DFT results

We ran PBEsol on Hf2TaTiO8 [C222] and found that its theoretical band gap is 0.00 eV.
When SnInCu [P4/nmm, tetragonal] is calculated with PBEsol, the volume is 20.9 Å³ per atom.
We ran HSEsol+SOC on BiCoTi$_{6}$ [Pm$\bar{3}$, cubic] (at 6 GPa) and found that its density of states within about 0.2 eV of the Fermi level is 0.473 states/eV per atom.
When Lu2SeO5 [Aem2] (on the lattice of Bi2SeO5) is calculated with rVV10, the mean electron effective mass is 0.94 electron masses.
When ScSrBa$_{2}$O$_{6}$ [Fm$\bar{3}$m, cubic] (at 8 GPa) is calculated with r2SCAN, the density of states within about 0.2 eV of the Fermi level is 1.335 states/eV per atom.
We ran r2SCAN+rVV10 on Pb$_{2}$Cd$_{3}$Se$_{4}$Te [R3m, rhombohedral] and found that its volume is 33.4 Å³ per atom.
We ran r2SCAN+D3(BJ) on CH$_{4}$ [I$\bar{4}$3m, cubic] (at 1 GPa) (remark: doubtful: two programs disagree under rVV10) and found that its lowest optical phonon at the zone centre (negative if imaginary) is 238.8 cm⁻¹.
We ran EAM (force field) on MoTi$_{3}$ [Imma, orthorhombic] (remark: doubtful: it relaxed to a cell whose proportions differ from the given one's by over 8%) and found that its lowest optical phonon at the zone centre (negative if imaginary) is 56.58 cm⁻¹.
We ran HSE06 on KScIn2Br6 [R3] (at 6 GPa) and found that its theoretical smallest direct gap is 3.111 eV.
We ran PBEsol on Pb2FeNbO6 [Fm-3m] (remark: not the ground state) and found that its volume is 12.6 Å³ per atom.
When Hg$_{3}$MgSe$_{4}$ [C2/m, monoclinic] is calculated with GW (G0W0 from r2SCAN), the theoretical band gap is 0.81 eV.
We ran PBEsol on CdPbSe$_{2}$ [P6$_{3}$mc, hexagonal] and found that its hole mass (harmonic mean over directions) is 0.969 m_e.
We ran r2SCAN on MgGeZnSe$_{3}$ [P3m1, trigonal] (at 0.5 GPa) and found that its volume is 20.5 Å³ per atom.
When Ca2Cu2PAs [P-6m2] is calculated with HSE06 (remark: doubtful: it includes the strain energy of another functional's geometry), the formation energy is -0.94 eV per atom.
We ran r2SCAN on AlCs$_{2}$H$_{5}$ [P4/mmm, tetragonal] and found that its theoretical smallest direct gap is 3.105 eV.
We ran MACE-MPA-0 (machine-learned potential) on Co$_{3}$Os$_{2}$Ge [P$\bar{3}$m1, trigonal] and found that its lowest optical phonon at the zone centre (negative if imaginary) is -105.1 cm⁻¹.
When CdPd$_{5}$Sb [P4/mmm, tetragonal] is calculated with PET-OMAD-S (machine-learned potential) (remark: without LO-TO splitting), the highest zone-center phonon frequency is 220 cm⁻¹.
When GaInS$_{3}$ [R3m, rhombohedral] is calculated with LDA, the theoretical band gap is 0.32 eV. When GaInS3 (P61) is measured, the band gap is 2.73 eV (imaging spectroscopic ellipsometry).
We ran r2SCAN on NaPdAu3C6N6 [P312] (at 12 GPa) and found that its volume is 13.2 Å³ per atom.
We ran rev-vdW-DF2 on ZnSn$_{2}$CdO$_{4}$ [Imm2, orthorhombic] and found that its volume is 17.1 Å³ per atom.
When C$_{16}$H$_{14}$IN$_{3}$S$_{2}$ [P1, triclinic] is calculated with rVV10, the formation energy is -0.03 eV per atom.
When Ge$_{2}$Sb$_{2}$Se$_{5}$ [Cm, monoclinic] (+1.5% uniaxial strain along [100]) is calculated with HSEsol (remark: doubtful: the cells may differ in a second way, such as a distortion that only some of them made, so their differences needn't come from the stated change), the theoretical band gap is 0.32 eV.
We ran LDA on Ge$_{5}$Se$_{7}$ [C2/m, monoclinic] (on the lattice of Sn5Se7) (remark: doubtful: the average over energy may be far from the value at the Fermi level itself, and can even change the other way) and found that its density of states within about 0.4 eV of the Fermi level is 0.392 states/eV per atom.
We ran SevenNet-0 (machine-learned potential) on NaRb$_{2}$NF$_{6}$ [Fm$\bar{3}$m, cubic] and found that its shear modulus (Hill average) is 23.26 GPa, its Young's modulus (Hill average) is 59.30 GPa, its elastic constant C11 is 76.86 GPa, its elastic constant C12 is 27.46 GPa, its elastic constant C44 is 22.34 GPa and its Poisson's ratio (Hill average) is 0.275.